Calculated properties

ZrHfCN (R3m) by HSE06 → volume 12.2 Å³ per atom
YLi$_{2}$NaAs$_{2}$ (P$\bar{3}$m1) by LDA → formation energy -0.98 eV per atom
brownmillerite In$_{2}$Sr$_{2}$O$_{5}$ by r2SCAN → lattice constant a 15.86 Å, lattice constant b 6.067 Å, lattice constant c 5.837 Å, density 5.735 g/cm³, mean distance to the nearest neighbour 2.164 Å, shortest distance from O to its first shell of neighbours 2.026 Å; vs observed: a = 15.84, b = 6.049, c = 5.81 Å (diffraction, on the paper's own axes)
Ga$_{4}$CdP$_{4}$Se (R3m) by r2SCAN → electron effective mass 0.15 electron masses
CdHgZn2Se4 (P-42m) by HSE06 → volume 26.0 Å³ per atom
Hf2RuRh (Fm-3m) by LDA → formation energy -0.78 eV per atom
gallium monoxide (GaO) (I4/mmm) by BEEF-vdW → formation energy -1.54 eV per atom
Ga$_{3}$PtTa$_{2}$ (R$\bar{3}$m) by PET-OMat-S (machine-learned potential) → elastic constant C44 77.75 GPa, Poisson's ratio (Hill average) 0.301, longitudinal speed of sound in a polycrystal 4.573 km/s, transverse speed of sound in a polycrystal 2.439 km/s, elastic Debye temperature 323.5 K
MgZnSeS (Pna21) by PBEsol → volume 22.5 Å³ per atom
Cu2Sn (Fd-3m) by LDA → formation energy 0.05 eV per atom
MgSrO$_{2}$ (I4$_{1}$/amd) by PBEsol → theoretical band gap 3.25 eV
Sn$_{2}$Sb$_{2}$Se$_{5}$ (Cm) by BEEF-vdW → formation energy -0.31 eV per atom; vs observed: Sn2Sb2Se5 (phase not stated): formation enthalpy = -338.6 kJ/mol (298 K, EMF)
HP1-silicon disulfide, at 8 GPa by r2SCAN+D3(BJ) (remark: without LO-TO splitting) → highest zone-center phonon 627 cm⁻¹; vs observed: SiS2 (bulk chain structure of edge-sharing tetrahedra, Ibam) at ambient pressure: highest zone-centre phonon = 630 cm⁻¹ (Raman)
CrCs$_{2}$F$_{5}$ (P4/mmm) by HISS → hole mass (harmonic mean over directions) 4.655 m_e, shear modulus (Hill average) 14.67 GPa, Young's modulus (Hill average) 36.96 GPa, highest zone-centre vibration of the computed cell 581.2 cm⁻¹, largest spin moment on one atom 2.570 μB, Poisson's ratio (Hill average) 0.260
sodium antimonite (NaSbO$_{2}$) (C2/c) by DD-RSH-CAM → theoretical smallest direct gap 3.327 eV
PbMgCs$_{2}$Se$_{2}$S$_{2}$ (C2) by optB86b-vdW → formation energy -0.98 eV per atom